First-principles data

Compound & Space group & Case & Method & Remark & Result & experiment \\
\hline
HInSe$_{2}$ & #160 & - & MACE-MPA-0 (machine-learned potential) & without LO-TO splitting & top zone-centre optical mode 1919 cm^-1 & - \\
Li$_{2}$BiAsO$_{6}$ & #5 & - & SevenNet-0 (machine-learned potential) & - & elastic Debye temperature θ$_{D}$ 336.6 K & - \\
YHf2N3 & P-3m1 & - & SevenNet-0 (machine-learned potential) & - & bulk modulus 212 GPa & - \\
CaLaAsS & #160 & - & PBEsol & doubtful & ⟨ε$_{∞}$⟩ 10.26; direction-averaged n(0) 3.203 & - \\
ordered ZrS$_{0.5}$SeTe$_{0.5}$ & #6 & under uniaxial strain of +1.6% in the [001] direction & HSE12 & - & theoretical energy gap 0.55 eV & - \\
ordered MnS$_{0.75}$Te$_{0.25}$ & #8 & at the lattice parameters of Cd$_{4}$S$_{3}$Te & r2SCAN & - & largest single-site spin moment (m$_{max}$) 4.647 μ_B & - \\
Hf$_{2}$InB$_{2}$ & #65 & at the lattice parameters of Ti$_{2}$InB$_{2}$ & r2SCAN & - & ρ(300 K) 14.5 micro-ohm cm & - \\
Hf$_{2}$PtSe$_{4}$Te$_{2}$ & #8 & - & r2SCAN+D3(BJ) & - & avg. distance from Se to its 3 NNs 2.613 Å & - \\
ScCu$_{2}$NiB & #123 & - & HSE06 & - & ΔH$_{f}$ -0.16 eV/atom & - \\
MgCu$_{2}$SiS$_{2}$Te$_{2}$ & #5 & - & r2SCAN & - & ⟨ε$_{∞}$⟩ 7.689; direction-averaged n(0) 2.773 & - \\
ScNbO4 & Cmc21 & +2.4% biaxial strain in the (001) plane & HSE06 & - & theoretical energy gap 4.36 eV & unstrained ScNbO4 (monoclinic wolframite-type, P2/c): band gap 4.8 eV (powder, UV-vis diffuse reflectance) \\
CaNi3B & P4mm & on the lattice of CaPt3B & optPBE-vdW & doubtful: a control may not isolate what it is meant to, or may not be quite as described; without LO-TO splitting & top zone-centre optical mode 421 cm^-1 & - \\